{"compound": "rhombohedral SnGe₇", "space_group": "R3m, rhombohedral", "system": "+3% biaxial strain in (0001), no Poisson relaxation", "method": "PBE", "near-Fermi-level density of states (DOS, window half-width ≈ 0.2 eV) [states/eV per atom]": 0.080, "total energy per atom referenced to zero strain [meV per atom]": 18.06, "avg. in-plane stress (+ = tension) [GPa]": 3.429}
{"compound": "rhombohedral TlSbPBr", "space_group": "R3m, rhombohedral", "system": "biaxially strained by -0.8% in the (0001) plane", "method": "PBE", "near-Fermi-level density of states (DOS, window half-width ≈ 0.2 eV) [states/eV per atom]": 0.129}
{"compound": "tetragonal CaMnSi", "space_group": "P4/nmm, tetragonal", "system": "under uniaxial strain of +1.5% in the [001] direction, other dimensions fixed", "method": "LDA", "near-Fermi-level density of states (DOS, window half-width ≈ 0.2 eV) [states/eV per atom]": 0.749, "spin polarization near the Fermi level [%]": -5.73, "largest atomic spin magnetic moment [μ_B]": 1.895, "experimental value": "unstrained CaMnSi (P4/nmm): ordered moment = 3.27 μB (powder, for Mn, neutron diffraction)"}
{"compound": "hexagonal CoNi₄Cu₅", "space_group": "P-6m2, hexagonal", "system": "P = 5 GPa", "method": "PBE", "near-Fermi-level density of states (DOS, window half-width ≈ 0.2 eV) [states/eV per atom]": 0.869, "spin polarization near the Fermi level [%]": -24.16, "largest atomic spin magnetic moment [μ_B]": 1.601}